AlB2-type ScB2, (11-20) surface, slab thickness = 10.9 Å by MACE-MPA-0 (machine-learned potential) → surface energy 2.88 J/m2
1T-TiSe2 (space group #164), 2D form, 1-layer-thick film by DFT (LDA) → heat of formation -1.12 eV per atom
WSSe (space group P-3m1), neutral Se vacancy, 24-atom cell by PBE+D3(BJ) → average outward movement of the atoms coordinating the defect site -0.067 Å, largest displacement magnitude among host-lattice atoms 0.083 Å
HgPd, (110) thin film, roughly 11 angstroms thick by DFT (PBEsol) → density of states within about 0.2 eV of the Fermi energy 0.345 states/eV per atom
HfTiSi4 (space group F222), (110) surface, 4.3 Å film by RPBE → density of states within about 0.2 eV of the Fermi energy 0.450 states/eV per atom
monoclinic BiSbTe3 (space group #10), 2D form, 2-layer slab by r²SCAN+D3(BJ) → calculated bandgap energy 0.73 eV
In2Au, (111) thin film, ~11 Å thick, outermost In replaced by Al by DFT (PBE) → workfunction 4.21 eV
layered perovskite MnK2F4, (001) surface, slab thickness = 19.7 Å by rSCAN → valence band maximum below the vacuum level 2.35 eV
4H-SiC, (10-10) surface, 8.0 Å thick hydrogen-passivated film by DFT (LDA) → valence band maximum below the vacuum level 5.20 eV
trigonal AlWN2 (space group #156) by DFT (PBEsol) → heat of formation -0.73 eV per atom
rhombohedral Fe4Mn3 (space group #166), (0001) surface, slab thickness = 11.2 Å by DFT (r2SCAN) (remark: doubtful) → workfunction 3.82 eV
trigonal Ag3CaLi2 (space group #164) by DFT (r2SCAN) → incompressibility 41 GPa
trigonal CSi3 (space group #156), (11-20) surface, slab thickness = 8.4 Å by DFT (LDA) (remark: doubtful: it includes the strain energy of another functional's geometry) → surface energy 0.86 J/m2
KHg2 (space group Imma), Sr substituting for K, 1 in 8 by optB88-vdW → density of states within about 0.4 eV of the Fermi energy 0.441 states/eV per atom
trigonal Ta2Mo2CN3 (space group #156), neutral N vacancy (site 2 of 3), 32 atoms per supercell by DFT (PBEsol) → density of states within about 0.4 eV of the Fermi energy 0.388 states/eV per atom
trigonal Si2CGe (space group #156) by LDA (VWN) → density of states within about 0.4 eV of the Fermi energy 0.160 states/eV per atom
L21 AlFe2Nb, neutral Nb-on-Al antisite, 32 atoms per supercell by DFT (PBE) (remark: doubtful: the moment doesn't fit the electron count, so bands are partly filled on this k-mesh) → M_tot per cell 1.777 μ_B, maximum site-projected spin moment 0.178 μ_B
cubic InHf3N4 (space group #221), neutral In vacancy, 32 atoms per supercell by DFT (PBEsol) → average outward movement of the atoms coordinating the defect site 0.035 Å, largest displacement magnitude among host-lattice atoms 0.080 Å
orthorhombic Ta2O5 (space group #65) by DFT (PBEsol) → volume 13.8 Å³/atom [observed: Ta2O5 (Pmmm): volume = 12.73 Å³/atom (diffraction)]
trigonal Ge2Sb2Se5 (space group #164) by DFT (r2SCAN) → directionally averaged hole effective mass (harmonic mean) 0.190 m_e
Mg2ZnO3 (space group I4/mmm), neutral O vacancy (next to 5 Mg and 1 Zn), under +0.75% of biaxial strain in the (001) plane, 30-atom cell, from the pure elements by DFT (PBEsol) → E_form 6.01 eV
tetragonal ordered Mg0.5Zn0.5Te (space group #115) by DFT (PBE) → calculated bandgap energy 1.48 eV
orthorhombic AlB3P2Sb2 (space group #35), P-site Se, 1-in-8 replacement by DFT (PBEsol) → density of states within about 0.4 eV of the Fermi energy 0.131 states/eV per atom
monoclinic CoFe4 (space group #12), (100) surface, slab thickness = 6.9 Å by DFT (r2SCAN) (remark: doubtful) → workfunction 4.55 eV